DFT-PBEsol gives hcp Ag [P63/mmc] (+2% biaxial strain in the (11-20) plane) a computed band gap of 0.0 eV. When unstrained Ag (Fm-3m) is measured, the band gap is 0 eV (a metal, no gap). r²SCAN+D3(BJ) gives K<sub>2</sub>GeBr<sub>4</sub> [C2/m] (+1% biaxial strain parallel to (001), zero out-of-plane strain) a computed smallest direct gap of 2.820 eV. HSEsol+SOC predicts that InAuNiSn [P3m1] ((11-20) plane strained biaxially by +1.5%) has a density of states within about 0.2 eV of the Fermi level of 0.388 states/eV per atom, a mean Fermi velocity of 9.687 10⁵ m/s and a mean in-plane stress, positive in tension of 1.925 GPa. MN12-L gives Sr<sub>2</sub>AlO<sub>3</sub>H [I4mm] a hole mass (harmonic mean over directions) of 1.275 m_e. DFT-HSE06 predicts that MgY<sub>3</sub>N [Pm-3m] ((001) plane strained biaxially by -3%) has a volume of 22 Å³/atom. r²SCAN+rVV10 gives Cs<sub>3</sub>TaTe<sub>2</sub>Po<sub>2</sub> [Fmm2] a volume of 48 Å³/atom. GFN1-xTB (tight binding) predicts that wurtzite GaN [P63mc] (+2% biaxial strain in the (10-10) plane) (remark: without LO-TO splitting) has a highest zone-center phonon of 436 cm-1. In experiments on unstrained GaN (P63mc), the highest zone-centre phonon is 692 cm⁻¹ (300 K, inelastic x-ray scattering). DFT-HSE06 predicts that CaPtPb<sub>2</sub>O<sub>6</sub> [Cmmm] (remark: without LO-TO splitting) has a highest zone-center phonon of 654 cm-1. MACE-MPA-0 (machine-learned potential) predicts that Fe3RuPt4 [I4/mmm] (remark: not the ground state) has a bulk modulus of 235 GPa. r²SCAN+rVV10 predicts that HPbSI [C2/m] has a formation energy of -0.6 eV/atom. vdW-DF2 predicts that RuAl<sub>2</sub> [I4/mmm] has a lowest optical phonon at the zone centre (negative if imaginary) of 225.9 cm⁻¹. DFT-r2SCAN predicts that Sr2CdO2ClBr [I4mm] has a formation energy of -2.3 eV/atom. DFT-r2SCAN predicts that anhydrite (anhydrous calcium sulfate) (remark: doubtful: two programs disagree under PBEsol) has a mean lattice thermal conductivity at 300 K of 5.518 W/(m K) and a mean lattice thermal conductivity at 300 K with a single isotope of each element of 5.564 W/(m K). As measured, it has a thermal conductivity of 4.8 W/(m K) (anhydrite, approximate value for rock-forming mineral). DFT-HSE06 gives delafossite CuAlO2 [R-3m] a computed band gap of 3.5 eV. DFT-PBEsol gives Cu<sub>2</sub>AlSi<sub>2</sub> [P-3m1] a density of states within about 0.2 eV of the Fermi level of 0.345 states/eV per atom. DFT-PBEsol predicts that ordered Zn<sub>0.25</sub>Cd<sub>0.75</sub>CN<sub>2</sub> [R-3m] has an electron effective mass of 0.73 m_e.